With HSE06, we obtain for a (100) slab of tetragonal RuRh3 intermetallic (space group I4/mmm, No. 139) (7.5-Å-thick slab) a theoretical E_g of 0.00 eV.
Calculations on tetragonal zirconium nickel copper silicide (ZrNiCuSi2) (space group I-4m2, No. 119) with PBEsol yield a theoretical E_g of 0.00 eV.
With r2SCAN, we obtain for the neutral V_Ir defect in orthorhombic iridium tungsten oxide (IrWO5) (space group Amm2, No. 38) (28 atoms per supercell) a DOS near E_F (about ±0.4 eV) of 0.255 states/eV per atom.
Calculations on the P_Te defect in beta-TeO3 (1-in-8 replacement) with HSE06 yield a theoretical largest energy gap near the Fermi level of 1.489 eV, a theoretical energy separation between the highest filled and lowest empty states of 0.846 eV, a M_tot per cell of 1 μB and a largest local spin magnetic moment μ_spin of 0.154 μB. Experiment gives undoped TeO3 (VF3-type rhombohedral (phase I, beta-TeO3), R-3c) a band gap of 3.25 eV (powder).
With r2SCAN, we obtain for orthorhombic Ir3Fe2Ni2 intermetallic (space group Cmcm, No. 63) a DOS near E_F (about ±0.4 eV) of 0.874 states/eV per atom, a spin polarization near the Fermi level of -11.65 % and a largest local spin magnetic moment μ_spin of 3.113 μB.
With PET-OMat-S (machine-learned potential), we obtain for the Ni_Co defect in trigonal CoAuSn2 intermetallic (space group P-3m1, No. 164) (1-in-9 replacement) a substitutional energy of -0.33 eV.
With r2SCAN, we obtain for the neutral Hg_Te defect (site 5 of 5) in monoclinic cadmium mercury telluride (Cd4HgTe5) (space group Cm, No. 8) (30 atoms per supercell) an average outward relaxation of the first-neighbor shell around the defect of 0.051 Å and a maximum host-atom displacement of 0.329 Å.
With BEEF-vdW, we obtain for a (101) slab of tetragonal PtCuGa4 intermetallic (space group P4/mmm, No. 123) (13.5-Å-thick slab) a theoretical E_g of 0.00 eV.